Hf$_4$SiGe$_3$ (Pm)
functional: DFT (r2SCAN)
volumetric mass density: 11.18 g/cc
mean nearest-neighbor separation: 2.650 Å
a-axis lattice constant: 5.301 Å
lattice constant b: 3.871 Å
c lattice constant: 6.951 Å
β (conventional cell): 90.20 deg

Zn$_2$STe (I$\bar{4}$2d)
functional: DFT (r2SCAN)
volumetric mass density: 5.087 g/cc
mean nearest-neighbor separation: 2.428 Å
a-axis lattice constant: 5.751 Å
c lattice constant: 11.47 Å
mean separation ⟨d⟩ between zinc and its 4 closest neighbors: 2.495 Å

GaScMg$_3$O$_6$ (R3m)
functional: DFT (r2SCAN)
volumetric mass density: 3.732 g/cc
mean nearest-neighbor separation: 1.963 Å
a-axis lattice constant: 3.287 Å
c lattice constant: 40.47 Å
mean distance between the scandium site and the 6 closest atoms: 2.154 Å

ScRbS$_2$ (R$\bar{3}$m)
functional: DFT-PBEsol
volumetric mass density: 3.435 g/cc
mean nearest-neighbor separation: 2.754 Å
a-axis lattice constant: 3.807 Å
c lattice constant: 22.48 Å
mean distance between the scandium site and the 6 closest atoms: 2.597 Å
experiment: a = 3.83, c = 22.656 Å (293 K, diffraction)

LiS (P-1)
functional: DFT (r2SCAN)
volumetric mass density: 1.810 g/cc
mean nearest-neighbor separation: 2.293 Å
a-axis lattice constant: 4.147 Å
lattice constant b: 4.282 Å
c lattice constant: 5.046 Å
mean distance between the lithium site and the 5 closest atoms: 2.517 Å

TiWHf$_2$Si$_4$ (Pmm2)
functional: DFT (r2SCAN)
volumetric mass density: 8.920 g/cc
mean nearest-neighbor separation: 2.646 Å
a-axis lattice constant: 3.129 Å
lattice constant b: 8.204 Å
c lattice constant: 5.083 Å
mean distance between the hafnium site and the 12 closest atoms: 2.898 Å

AgRbSe (P4/nmm)
functional: hybrid DFT (HSE06)
volumetric mass density: 5.268 g/cc
mean nearest-neighbor separation: 3.033 Å
a-axis lattice constant: 4.654 Å
c lattice constant: 7.926 Å
mean distance between the rubidium site and the 9 closest atoms: 3.525 Å

CaBaGe$_4$O$_{10}$ (P1)
functional: DFT (r2SCAN)
volumetric mass density: 5.402 g/cc
mean nearest-neighbor separation: 1.867 Å
a-axis lattice constant: 5.583 Å
lattice constant b: 5.628 Å
c lattice constant: 6.979 Å
mean separation ⟨d⟩ between calcium and its 8 closest neighbors: 2.520 Å

Ni$_4$Ti (I4/m)
functional: DFT (r2SCAN)
volumetric mass density: 8.315 g/cc
mean nearest-neighbor separation: 2.453 Å
a-axis lattice constant: 5.639 Å
c lattice constant: 3.550 Å
mean distance between the titanium site and the 12 closest atoms: 2.533 Å

AlCuRu$_2$ (Pmmm)
functional: DFT (r2SCAN)
volumetric mass density: 9.350 g/cc
mean nearest-neighbor separation: 2.565 Å
a-axis lattice constant: 2.968 Å
lattice constant b: 2.971 Å
c lattice constant: 5.895 Å
mean distance between the ruthenium site and the 12 closest atoms: 2.696 Å

Ga$_2$Zn$_5$S$_8$ (I$\bar{4}$m2)
functional: DFT (r2SCAN)
volumetric mass density: 3.972 g/cc
mean nearest-neighbor separation: 2.291 Å
a-axis lattice constant: 7.572 Å
c lattice constant: 10.54 Å
mean distance between the gallium site and the 4 closest atoms: 2.301 Å

GeSe2 (I4/mcm)
functional: DFT (r2SCAN)
volumetric mass density: 5.667 g/cc
mean nearest-neighbor separation: 2.581 Å
a-axis lattice constant: 6.177 Å
c lattice constant: 7.084 Å
mean distance between the germanium site and the 8 closest atoms: 2.982 Å
experiment: GeSe2 (layered, α-GeS2 type, P21/c): density = 4.39 g/cm³

Al$_3$B$_2$P$_4$Sb (R3m)
functional: DFT (r2SCAN)
volumetric mass density: 3.161 g/cc
mean nearest-neighbor separation: 2.184 Å
a-axis lattice constant: 3.680 Å
P-site bond distance averaged over the first neighbor shell: 2.215 Å

K$_2$Rb$_3$I$_5$ (Immm)
functional: DFT (r2SCAN)
volumetric mass density: 3.446 g/cc
mean nearest-neighbor separation: 3.541 Å
a-axis lattice constant: 4.607 Å
lattice constant b: 6.734 Å
c lattice constant: 30.10 Å
mean distance between the potassium site and the 5 closest atoms: 3.422 Å

Zr3S5Se (R3)
functional: r2SCAN+D3(BJ)
volumetric mass density: 4.069 g/cc
mean nearest-neighbor separation: 2.575 Å
a-axis lattice constant: 6.390 Å
c lattice constant: 17.76 Å
mean distance between the zirconium site and the 6 closest atoms: 2.584 Å

SnHgLi$_2$TeSe$_3$ (Cm)
functional: DFT (r2SCAN)
volumetric mass density: 5.210 g/cc
mean nearest-neighbor separation: 2.584 Å
a-axis lattice constant: 8.651 Å
lattice constant b: 8.500 Å
c lattice constant: 7.403 Å
β (conventional cell): 125.2 deg